Calculated properties

Formula & Symmetry & Case & Theory & Remark & Result & experiment \\
\hline
1T-HfSe2 & P-3m1 & +1.2% shear strain between [1-100] and [11-20] & PET-MAD-S 1.6+D3(BJ) (machine-learned potential) & - & average lattice thermal conductivity at room temperature 5.922 W/m·K; κ$_{L}$ perpendicular to c at room temperature 8.070 W/m·K; κ$_{L}$ along the c axis at room temperature 1.626 W/m·K; directionally averaged lattice thermal conductivity at room temperature without isotope scattering 5.971 W/m·K & - \\
BN & #216 & shear strain of +1.5% between the [110] and [001] directions & PET-OMat-S+D3(BJ) (machine-learned potential) & - & average lattice thermal conductivity at room temperature 792.1 W/m·K; directionally averaged lattice thermal conductivity at room temperature without isotope scattering 1636 W/m·K & unstrained BN (zinc blende, F-43m): thermal conductivity 7.4 W/(cm K) (300 K, highest experimentally achieved) \\
sinoite (Si$_{2}$N$_{2}$O) & - & - & PET-OMAD-S (machine-learned potential) & - & average lattice thermal conductivity at room temperature 66.03 W/m·K; directionally averaged lattice thermal conductivity at room temperature without isotope scattering 67.01 W/m·K & - \\
zircon-type ScPO$_{4}$ & - & - & PET-OMAD-S (machine-learned potential) & - & average lattice thermal conductivity at room temperature 16.26 W/m·K; κ$_{L}$ perpendicular to c at room temperature 13.02 W/m·K; κ$_{L}$ along the c axis at room temperature 22.75 W/m·K; directionally averaged lattice thermal conductivity at room temperature without isotope scattering 16.29 W/m·K & - \\
AlB$_{4}$N$_{5}$ & #82 & under 2 GPa & PET-OMAD-S (machine-learned potential) & - & average lattice thermal conductivity at room temperature 165.6 W/m·K; κ$_{L}$ perpendicular to c at room temperature 167.2 W/m·K; κ$_{L}$ along the c axis at room temperature 162.5 W/m·K; directionally averaged lattice thermal conductivity at room temperature without isotope scattering 177.2 W/m·K & - \\
NaCaAs & #216 & - & DFT (r2SCAN) & - & average lattice thermal conductivity at room temperature 7.595 W/m·K; directionally averaged lattice thermal conductivity at room temperature without isotope scattering 7.647 W/m·K & - \\
Ge$_{3}$Si & #115 & - & PET-OMat-S (machine-learned potential) & - & average lattice thermal conductivity at room temperature 47.08 W/m·K; κ$_{L}$ perpendicular to c at room temperature 49.01 W/m·K; κ$_{L}$ along the c axis at room temperature 43.22 W/m·K; directionally averaged lattice thermal conductivity at room temperature without isotope scattering 53.19 W/m·K & - \\
InSb-I & - & - & DFT-PBEsol & - & average lattice thermal conductivity at room temperature 13.89 W/m·K; directionally averaged lattice thermal conductivity at room temperature without isotope scattering 13.97 W/m·K & thermal conductivity 18 W/(m K) (1e+17 carriers per cm³, 273 K, n-type) \\
beta-SrBr2 & Fm-3m & - & PET-MAD-S 1.6 (machine-learned potential) & - & average lattice thermal conductivity at room temperature 1.701 W/m·K; directionally averaged lattice thermal conductivity at room temperature without isotope scattering 1.704 W/m·K & - \\
AlN & #136 & under 12 GPa & PET-OMat-S+D3(BJ) (machine-learned potential) & - & average lattice thermal conductivity at room temperature 236.7 W/m·K; κ$_{L}$ perpendicular to c at room temperature 203.2 W/m·K; κ$_{L}$ along the c axis at room temperature 303.7 W/m·K; directionally averaged lattice thermal conductivity at room temperature without isotope scattering 237.0 W/m·K & AlN (P63mc) at ambient pressure: thermal conductivity 260 W/(m K) (ceramic, >99.8% purity); AlN (wurtzite, P63mc) at ambient pressure: thermal conductivity 2.85 W/(cm K) (300 K, highest measured value), thermal conductivity 2.5 W/(cm K) (single crystal, 300 K) \\
beta-GaSe & #194 & P63/mmc starting geometry & r2SCAN+D3(BJ) & - & average lattice thermal conductivity at room temperature 18.81 W/m·K; κ$_{L}$ perpendicular to c at room temperature 27.27 W/m·K; κ$_{L}$ along the c axis at room temperature 1.897 W/m·K; directionally averaged lattice thermal conductivity at room temperature without isotope scattering 19.86 W/m·K & GaSe (P-6m2): thermal conductivity 16.2 W/(m K) (single crystal, in the basal plane, 300 K, read from curves of Guseinov & Rasulov 1966), thermal conductivity 2 W/(m K) (single crystal, along c, 300 K, read from curves of Guseinov & Rasulov 1966); GaSe (phase not stated): thermal conductivity 9 W/(m K) (in the basal plane) \\
TeSeO$_{6}$ & #148 & (1,1) superlattice & DFT (r2SCAN) & - & average lattice thermal conductivity at room temperature 53.56 W/m·K; κ$_{L}$ perpendicular to c at room temperature 47.41 W/m·K; κ$_{L}$ along the c axis at room temperature 65.87 W/m·K; directionally averaged lattice thermal conductivity at room temperature without isotope scattering 55.27 W/m·K & - \\
SrMgS$_{2}$O$_{8}$ & #148 & - & DFT-PBEsol & doubtful: two programs disagree under PBEsol & average lattice thermal conductivity at room temperature 1.589 W/m·K; κ$_{L}$ perpendicular to c at room temperature 1.800 W/m·K; κ$_{L}$ along the c axis at room temperature 1.166 W/m·K; directionally averaged lattice thermal conductivity at room temperature without isotope scattering 1.593 W/m·K & - \\
Mg$_{5}$ZnO$_{6}$ & #187 & - & PET-OMAD-S (machine-learned potential) & - & average lattice thermal conductivity at room temperature 27.77 W/m·K; κ$_{L}$ perpendicular to c at room temperature 25.48 W/m·K; κ$_{L}$ along the c axis at room temperature 32.37 W/m·K; directionally averaged lattice thermal conductivity at room temperature without isotope scattering 28.88 W/m·K & - \\
diamond-cubic Ge & Fd-3m & - & PET-MAD-S 1.6 (machine-learned potential) & - & average lattice thermal conductivity at room temperature 47.52 W/m·K; directionally averaged lattice thermal conductivity at room temperature without isotope scattering 52.28 W/m·K & thermal conductivity 60 W/(m K) (bulk) \\
KNa$_{2}$SbO$_{4}$ & #121 & - & DFT (r2SCAN) & - & average lattice thermal conductivity at room temperature 2.786 W/m·K; κ$_{L}$ perpendicular to c at room temperature 3.220 W/m·K; κ$_{L}$ along the c axis at room temperature 1.917 W/m·K; directionally averaged lattice thermal conductivity at room temperature without isotope scattering 2.789 W/m·K & - \\
In2Ga2PAs3 & R3m & - & PET-OMat-S (machine-learned potential) & - & average lattice thermal conductivity at room temperature 12.95 W/m·K; κ$_{L}$ perpendicular to c at room temperature 13.80 W/m·K; directionally averaged lattice thermal conductivity at room temperature without isotope scattering 13.02 W/m·K & - \\
zinc-blende GaSb & F-43m & - & DFT (r2SCAN) & - & average lattice thermal conductivity at room temperature 37.36 W/m·K; directionally averaged lattice thermal conductivity at room temperature without isotope scattering 38.34 W/m·K & thermal conductivity 40 W/(m K) (300 K) \\
scheelite-type BaMoO$_{4}$ & #88 & - & DFT-PBEsol & - & average lattice thermal conductivity at room temperature 2.294 W/m·K; κ$_{L}$ perpendicular to c at room temperature 2.415 W/m·K; κ$_{L}$ along the c axis at room temperature 2.053 W/m·K; directionally averaged lattice thermal conductivity at room temperature without isotope scattering 2.309 W/m·K & - \\
Zn$_{2}$ZrO$_{4}$ & #74 & - & DFT-PBEsol & doubtful: two programs disagree under PBEsol & average lattice thermal conductivity at room temperature 4.533 W/m·K; directionally averaged lattice thermal conductivity at room temperature without isotope scattering 4.574 W/m·K & - \\
spinel CdGa$_{2}$O$_{4}$ & - & - & PET-OMat-S (machine-learned potential) & - & average lattice thermal conductivity at room temperature 9.216 W/m·K; directionally averaged lattice thermal conductivity at room temperature without isotope scattering 9.317 W/m·K & - \\
InS & Pnnm & - & DFT-PBEsol & - & average lattice thermal conductivity at room temperature 4.282 W/m·K; directionally averaged lattice thermal conductivity at room temperature without isotope scattering 4.291 W/m·K & - \\
MgZnSSe & R3m & - & DFT (r2SCAN) & - & average lattice thermal conductivity at room temperature 16.80 W/m·K; κ$_{L}$ perpendicular to c at room temperature 18.45 W/m·K; κ$_{L}$ along the c axis at room temperature 13.48 W/m·K; directionally averaged lattice thermal conductivity at room temperature without isotope scattering 17.70 W/m·K & - \\
ullmannite-type IrBiS & - & - & PET-MAD-S 1.6 (machine-learned potential) & - & average lattice thermal conductivity at room temperature 23.14 W/m·K; directionally averaged lattice thermal conductivity at room temperature without isotope scattering 23.26 W/m·K & - \\
InAl$_{4}$N$_{5}$ & #166 & -1.6% biaxial strain parallel to (0001) & PET-OMat-S+D3(BJ) (machine-learned potential) & - & average lattice thermal conductivity at room temperature 20.95 W/m·K; κ$_{L}$ perpendicular to c at room temperature 24.24 W/m·K; κ$_{L}$ along the c axis at room temperature 14.38 W/m·K; directionally averaged lattice thermal conductivity at room temperature without isotope scattering 20.97 W/m·K & - \\
CaMg$_{2}$Sb$_{2}$ & #164 & - & DFT-PBEsol & - & average lattice thermal conductivity at room temperature 5.226 W/m·K; κ$_{L}$ perpendicular to c at room temperature 5.183 W/m·K; κ$_{L}$ along the c axis at room temperature 5.312 W/m·K; directionally averaged lattice thermal conductivity at room temperature without isotope scattering 5.284 W/m·K & thermal conductivity 4.55 W/(m K) (polycrystal, 295 K, laser flash) \\
Al4P2AsSb & R3m & at 2 GPa & PET-OMat-S (machine-learned potential) & - & average lattice thermal conductivity at room temperature 18.86 W/m·K; κ$_{L}$ perpendicular to c at room temperature 24.45 W/m·K; directionally averaged lattice thermal conductivity at room temperature without isotope scattering 18.95 W/m·K & - \\
zinc-blende GaN & F-43m & +1.5% uniaxial strain along [111] & PET-OMat-S (machine-learned potential) & - & average lattice thermal conductivity at room temperature 174.6 W/m·K; κ$_{L}$ perpendicular to c at room temperature 177.2 W/m·K; κ$_{L}$ along the c axis at room temperature 169.4 W/m·K; directionally averaged lattice thermal conductivity at room temperature without isotope scattering 247.3 W/m·K & GaN (P63mc): thermal conductivity 2 W/(cm K), or 200 W/(m K) (single crystal, 1e+18 carriers per cm³, in the basal plane, 298 K, n-type, laser flash); unstrained GaN (P63mc): thermal conductivity 200 W/(m K) (along c); unstrained GaN (phase not stated): thermal conductivity 2.3 W/(cm K) (single crystal, approximate value, dislocation density below mid 10^6) \\
InGa$_{5}$P$_{6}$ & #115 & - & PET-MAD-S 1.6 (machine-learned potential) & - & average lattice thermal conductivity at room temperature 45.12 W/m·K; κ$_{L}$ perpendicular to c at room temperature 52.70 W/m·K; κ$_{L}$ along the c axis at room temperature 29.97 W/m·K; directionally averaged lattice thermal conductivity at room temperature without isotope scattering 47.48 W/m·K & - \\
Mg2SSe & I-42d & - & PET-OMat-S (machine-learned potential) & - & average lattice thermal conductivity at room temperature 11.00 W/m·K; κ$_{L}$ perpendicular to c at room temperature 11.11 W/m·K; κ$_{L}$ along the c axis at room temperature 10.79 W/m·K; directionally averaged lattice thermal conductivity at room temperature without isotope scattering 11.46 W/m·K & - \\
PbGe$_{6}$Si & #156 & - & DFT (r2SCAN) & doubtful; metallic, and in good metals electrons carry most of the heat; the lattice part leaves out scattering by electrons, so may be too high & average lattice thermal conductivity at room temperature 14.11 W/m·K; κ$_{L}$ perpendicular to c at room temperature 17.88 W/m·K; κ$_{L}$ along the c axis at room temperature 6.593 W/m·K; directionally averaged lattice thermal conductivity at room temperature without isotope scattering 15.54 W/m·K & - \\
AlB$_{2}$As$_{3}$ & #119 & under 7.5 GPa & DFT-PBEsol & doubtful: two programs disagree under PBEsol & average lattice thermal conductivity at room temperature 79.47 W/m·K; κ$_{L}$ perpendicular to c at room temperature 94.55 W/m·K; κ$_{L}$ along the c axis at room temperature 49.33 W/m·K; directionally averaged lattice thermal conductivity at room temperature without isotope scattering 80.59 W/m·K & - \\